Simulation summary

1. PdNiGeSi [Pm], at 9 GPa: MACE-MPA-0 (machine-learned potential) cell volume per atom 13.5 A^3/atom
2. ZrMoN2 [C2/m], +1.6% biaxial strain in the (001) plane: PET-MAD-S 1.6 (machine-learned potential) cell volume per atom 11.6 A^3/atom
3. NaBr2F [P4/mmm]: revTPSS cell volume per atom 24.3 A^3/atom
4. PtNi5 [Cmmm], +1% uniaxial strain along [001]: MEAM (force field) cell volume per atom 11.6 A^3/atom
5. zircon-type thulium orthovanadate: PBE+U cell volume per atom 13.3 A^3/atom; vs experiment: volume 12.66 Å³/atom (diffraction)
6. SnGe9Si6 [P3m1]: GFN1-xTB (tight binding) cell volume per atom 23.8 A^3/atom
7. MgLi2SiS4 [Pmn2_1]: DFT-PBE cell volume per atom 20.5 A^3/atom
8. zinc metasilicate [Ibam], -0.5% uniaxial strain along [010]: SevenNet-0 (machine-learned potential) cell volume per atom 14.4 A^3/atom; vs experiment: unstrained ZnSiO3 (C2/c): volume 11.05 Å³/atom (diffraction)
9. niobium monoarsenide [I4_1md], -3% biaxial strain in the (100) plane: DFT-PBEsol cell volume per atom 16.6 A^3/atom; vs experiment: unstrained NbAs (I41md): volume 17.39 Å³/atom (diffraction)
10. IrPt4Al7 [P2/m]: DFT-PBE cell volume per atom 17.4 A^3/atom
11. stishovite (silicon(IV) oxide) [P4_2/mnm]: DFT (LDA) cell volume per atom 7.7 A^3/atom; vs experiment: volume 7.77 Å³/atom (diffraction)
12. HfHg2 [Fd-3m]: DFT-r2SCAN cell volume per atom 21.4 A^3/atom